Compound & Space group & System & Functional & Remark & net magnetization [Bohr magnetons per atom] & observed \\
\hline
Pb$_3$SnRu$_2$O$_9$ (lead tin ruthenium oxide) & P4/mmm & - & r2SCAN meta-GGA & - & 0.27 & - \\
Li2TaOsO6 & R3 & +1.2% biaxial strain in the (0001) plane & DFT (PBE) & - & 0.27 & - \\
H3Cu2O3I & R-3m & - & r2SCAN meta-GGA & - & 0.22 & - \\
Cu2FeSnS4 & Fmm2 & +0.5% uniaxial strain along [100] & PBE0 & - & 0.00 & - \\
MnRu$_2$Co intermetallic & Imm2 & - & r2SCAN meta-GGA & - & 1.40 & - \\
MnCoPd3Ni3 & Pmm2 & - & r2SCAN meta-GGA & - & 1.16 & - \\
CrLaTeO$_6$ & P$\bar{3}$1c & - & r2SCAN meta-GGA & - & 0.33 & - \\
WReSe4 & P-6m2 & at 3 GPa & r²SCAN+rVV10 & - & 0.12 & - \\
TiBiFe2O6 & R3 & -2.4% uniaxial strain parallel to [0001] & LAK & - & 0.01 & - \\
RuNbO$_4$ (ruthenium niobium oxide) & Cmmm & under +2.25% shear between [100] and [001] & DFT (PBE) & - & 0.17 & - \\
Fe2CoNi & P2/m & - & AM05 & - & 1.92 & - \\
Rb2VPAs & Immm & - & DFT-LDA & - & 0.41 & - \\
FeRu intermetallic & R$\bar{3}$m & - & DFT-LDA & not the ground state & 0.00 & - \\
PdFe intermetallic & R$\bar{3}$m & fixed NiFe cell & DFT (PBEsol) & - & 1.42 & unstrained Fe0.5Pd0.5 (alloy, Fm-3m): saturation moment per atom 1.586 μB \\
Cu2Sb-type Fe$_2$As & - & - & DFT (PBE) & - & 1.10 & - \\
La3GdPt4Bi4 & P-43m & +0.75% uniaxial strain along [001] & r2SCAN meta-GGA & - & 0.59 & - \\
CrGa$_3$Al$_2$ intermetallic & R$\bar{3}$c & - & DFT (PBE) & - & 0.00 & - \\
Pb$_2$RuZrO$_6$ (lead ruthenium zirconium oxide) & I4/m & fixed Pb$_2$RuTiO$_6$ cell & DFT (PBEsol) & - & 0.20 & - \\
YTiAl$_2$O$_6$ (yttrium titanium aluminum oxide) & R3 & - & LAK & - & 0.10 & - \\
CoCl$_2$ (cobalt chloride) & - & 2D slab, +3.6% equibiaxial in-plane strain & DFT (PBEsol) & - & 1.00 & - \\
siderite (FeCO$_3$) & - & - & r2SCAN meta-GGA & - & 0.80 & - \\
Hf6VSiC4 & P-6m2 & on the lattice of Ti6VSiC4 & rSCAN & - & 0.10 & - \\
Eu$_2$HgIn intermetallic & Fm$\bar{3}$m & - & DFT-LDA & - & 3.61 & - \\
K$_4$Fe$_2$O$_5$ (potassium iron oxide) & P2$_1$/c & - & PBE+U & - & 0.00 & - \\